r2SCAN run on CaHf(BO3)2 (R-3) finished: computed band gap = 5.69 eV
r2SCAN run on RbTaF6 (R-3, #148) finished: density = 4.87 g/cm³, cohesive energy = 5.27 eV/atom
r2SCAN+U+rVV10 run on LiCuO2 (C2/m, #12), spin-restricted finished: density = 4.57 g/cm³
r2SCAN run on RuTeSe (Pbca, #61) finished: volume = 20.3 Å³ per atom
r2SCAN run on Eu3Pt2 (R-3) finished: volume = 26.9 Å³ per atom
HSE06 run on Bi2HgO4 (P21/c, #14) finished: computed least direct gap = 2.99 eV, computed band gap with spin-orbit coupling = 2.79 eV
r2SCAN run on NiGaGe (F-43m, #216) finished: bulk modulus = 120 GPa
PBEsol run on ZrAs2 (Pnma, #62) finished: volume = 18.6 Å³ per atom [observed: volume = 18.87 Å³/atom (diffraction)]